{"formula": "CsNa2Bi", "sg": "Fm-3m", "xc": "AM05", "formation enthalpy [eV per atom]": -0.31}
{"formula": "In2Al3As5", "sg": "R-3m", "xc": "r²SCAN", "density ρ [g/cm³]": 5.655, "mean nearest-neighbour (NN) spacing [Å]": 2.674, "length of lattice vector a [Å]": 3.841, "unit-cell edge length c [Å]": 47.25, "mean As-site bond distance (CN = 6) [Å]": 2.723}
{"formula": "half-Heusler TiIrSb", "xc": "DSH", "theoretical electronic band gap [eV]": 1.63, "observed": "optical gap = 2.4 eV (diffuse reflectance)"}
{"formula": "tetragonal SrAl2Se4", "sg": "P4/nbm, tetragonal", "xc": "GGA-PBEsol", "directionally averaged hole effective mass (harmonic mean) [m_e]": 0.712, "shear modulus (VRH average) [GPa]": 21.02, "modulus of elasticity (Hill average) [GPa]": 52.36, "single-crystal elastic constant C11 [GPa]": 52.67, "single-crystal elastic constant C12 [GPa]": 20.64, "single-crystal elastic constant C13 [GPa]": 18.14}